First-principles data

r2SCAN predicts that O3TiY (R3c) has a net magnetic moment μ of 0.20 μB per atom. In the lab, O3TiY (Pnma) shows a saturation moment per atom of 0.166 μB (single crystal). PBE gives Ge2N4Si (Imma) an a-axis lattice constant of 5.736 Å, a lattice parameter b of 5.765 Å and a lattice constant c of 8.138 Å. PW91 predicts that the (11-20) surface of MgZn3S2Se2 (P3m1) (4.0 Å film) has an ionization potential (IP) of 6.22 eV. PBE gives C3HfNbW2(11-20) surface (R3m) (7.9 Å thick layer) a theoretical band-gap energy of 0.00 eV.